First-principles data

Task: estimate the HSE06 result for cubic tin disulfide (Fd$\bar{3}$m).
Answer: length of lattice vector a 10.42 Å, calculated density 4.288 g cm⁻³, mean nearest-neighbor separation 2.567 Å and avg. distance from S to its 3 NNs 2.567 Å
Experiment gives SnS2 (P-3m1) a density of 4.5 g/cm³ (288 to 298 K).

Task: estimate the r2SCAN result for Co4N (Pm-3m) (+3% biaxial strain in the (111) plane).
Answer: length of lattice vector a 3.745 Å, calculated density 7.915 g cm⁻³, mean nearest-neighbor separation 2.017 Å, shortest center-to-vertex distance in the Co coordination polyhedron 1.872 Å, largest Co–ligand distance in the first coordination shell 2.698 Å and out-of-plane strain normal to (111) -2.835 %
When unstrained Co4N (Pm-3m) is measured, a = 3.738 Å.

Task: estimate the r2SCAN result for monoclinic Nb-W-Mo compound Nb$_3$W$_2$Mo (P2/m) (uniaxial strain ∥ [001]: +0.75%).
Answer: length of lattice vector a 2.787 Å, cell parameter along the b axis 4.549 Å, c-axis length 7.953 Å, calculated density 12.23 g cm⁻³, mean nearest-neighbor separation 2.733 Å and shortest center-to-vertex distance in the W coordination polyhedron 2.692 Å

Q: What does r2SCAN give for Sn2Si7C (R3m) (+1.5% biaxial strain in the (0001) plane)?
A: The length of lattice vector a is 3.924 Å, the c-axis length is 47.51 Å, the calculated density is 3.507 g cm⁻³, the mean nearest-neighbor separation is 2.284 Å, the shortest center-to-vertex distance in the Si coordination polyhedron is 1.899 Å and the largest Si–ligand distance in the first coordination shell is 2.620 Å.

Task: estimate the r2SCAN result for tetragonal zinc tin selenide Zn$_2$SnSe$_4$ (I$\bar{4}$).
Answer: length of lattice vector a 5.625 Å, c-axis length 11.35 Å, calculated density 5.231 g cm⁻³ and mean nearest-neighbor separation 2.478 Å

Q: What does HSE06 give for monoclinic monocalcium aluminate (P2$_1$/m) (-1.6% isotropic strain within the (001) plane)?
A: The length of lattice vector a is 5.459 Å, the cell parameter along the b axis is 3.706 Å, the c-axis length is 7.095 Å, the calculated density is 3.726 g cm⁻³, the mean nearest-neighbor separation is 1.931 Å and the shortest center-to-vertex distance in the O coordination polyhedron is 1.860 Å.
When CaAl2O4 (P21/m) is measured, a = 5.556, b = 3.763, c = 7.056 Å (on the paper's own axes). When unstrained CaAl2O4 (orthorhombic) is measured, the density is 2.98 g/cm³ (single crystal).

Task: estimate the r2SCAN result for trigonal Ge$_5$Si$_2$C (P3m1).
Answer: length of lattice vector a 3.790 Å, c-axis length 12.42 Å, calculated density 4.634 g cm⁻³, mean nearest-neighbor separation 2.231 Å, shortest center-to-vertex distance in the Ge coordination polyhedron 2.269 Å and largest Ge–ligand distance in the first coordination shell 2.462 Å

Q: What does r2SCAN give for tetragonal Zr$_3$GeO$_8$ (I$\bar{4}$2m)?
A: The length of lattice vector a is 5.015 Å, the c-axis length is 10.49 Å, the calculated density is 5.968 g cm⁻³, the mean nearest-neighbor separation is 1.944 Å and the avg. distance from Zr to its 4 NNs is 2.090 Å.
In experiments on Zr3GeO8 (I-42m), a = 5.005, c = 10.55 Å (neutron diffraction).

Task: estimate the PBEsol result for tetragonal titanium niobium oxide TiNbO$_4$ (I$\bar{4}$m2).
Answer: length of lattice vector a 3.901 Å, c-axis length 9.568 Å, calculated density 4.670 g cm⁻³, mean nearest-neighbor separation 1.987 Å, shortest center-to-vertex distance in the Ti coordination polyhedron 1.987 Å and largest Ti–ligand distance in the first coordination shell 2.009 Å

Q: What does HSE06 give for orthorhombic Zn$_2$GaNO$_2$ (Cmc2$_1$)?
A: The length of lattice vector a is 9.638 Å, the cell parameter along the b axis is 5.608 Å, the c-axis length is 5.235 Å, the calculated density is 5.785 g cm⁻³ and the mean nearest-neighbor separation is 1.922 Å.

Task: estimate the HSE06 result for Cd4MgZnSe5Te (Cm) (-1% biaxial strain in the (001) plane).
Answer: length of lattice vector a 15.86 Å, cell parameter along the b axis 4.274 Å, c-axis length 10.41 Å, calculated density 5.184 g cm⁻³, mean nearest-neighbor separation 2.584 Å and shortest center-to-vertex distance in the Se coordination polyhedron 2.489 Å

Task: estimate the r2SCAN+D3(BJ) result for NbOClBr2 (C2) (-1.6% uniaxial strain along [100]).
Answer: length of lattice vector a 12.80 Å, cell parameter along the b axis 3.901 Å, c-axis length 11.22 Å, calculated density 4.051 g cm⁻³, mean nearest-neighbor separation 2.193 Å and shortest center-to-vertex distance in the Nb coordination polyhedron 1.778 Å

Q: What does r2SCAN give for hexagonal zirconium gold tin carbide Zr$_4$AuSnC$_2$ (P$\bar{6}$m2)?
A: The length of lattice vector a is 3.357 Å, the c-axis length is 14.38 Å, the calculated density is 8.333 g cm⁻³ and the mean nearest-neighbor separation is 2.492 Å.

Q: What does r2SCAN give for YLuO3 (Pnma) (+4.5% biaxial strain in the (001) plane)?
A: The length of lattice vector a is 6.117 Å, the cell parameter along the b axis is 8.626 Å, the c-axis length is 5.371 Å, the calculated density is 7.309 g cm⁻³, the mean nearest-neighbor separation is 2.200 Å and the shortest center-to-vertex distance in the Y coordination polyhedron is 2.222 Å.

Q: What does r2SCAN give for tetragonal Al$_4$PAs$_2$Sb (P$\bar{4}$2m) (uniaxial strain ∥ [110]: -1.2%)?
A: The length of lattice vector a is 5.720 Å, the c-axis length is 5.779 Å, the calculated density is 3.606 g cm⁻³, the mean nearest-neighbor separation is 2.448 Å, the shortest center-to-vertex distance in the Al coordination polyhedron is 2.408 Å and the largest Al–ligand distance in the first coordination shell is 2.596 Å.

Task: estimate the HSE06+D3 result for CdCl2-type magnesium chloride.
Answer: length of lattice vector a 3.630 Å, c-axis length 18.03 Å, calculated density 2.304 g cm⁻³, mean nearest-neighbor separation 2.498 Å, shortest center-to-vertex distance in the Mg coordination polyhedron 2.498 Å and largest Mg–ligand distance in the first coordination shell 2.498 Å
Experimentally, it has a = 3.635, c = 17.608 Å (295 K, synchrotron powder X-ray diffraction) and a density of 2.333 g/cm³ (chloromagnesite, X-ray).